[r²SCAN] TiW2NbO8 (Pmmm), +3% uniaxial strain along [010]: electronic DOS in a window of about ±0.4 eV centered on the Fermi energy = 0.447 states/eV per atom, energy relative to the unstrained structure = 14.65 meV atom⁻¹, applied uniaxial stress (σ > 0 for tension) = 14.30 GPa
[GGA-PBEsol] MgNd (P4/mmm), +2% biaxial strain in the (001) plane: electronic DOS in a window of about ±0.4 eV centered on the Fermi energy = 3.554 states/eV per atom, largest single-site spin moment (m_max) = 3.251 μB, energy relative to the unstrained structure = 1.960 meV atom⁻¹, avg. in-plane stress (+ = tension) = 0.618 GPa [expt.: MgNd (Pm-3m): ordered moment 2.56 μB (for Nd, give or take 0.1, at 1.6 K, by neutron diffraction, on a powder)]
[PBE+D3(BJ)] TaW₂SnSe₃S₅ (P3m1, no. 156): electronic DOS in a window of about ±0.4 eV centered on the Fermi energy = 0.323 states/eV per atom
[GGA-PBEsol] La3Ta2N3O4 (I-4m2): electronic DOS in a window of about ±0.4 eV centered on the Fermi energy = 0.259 states/eV per atom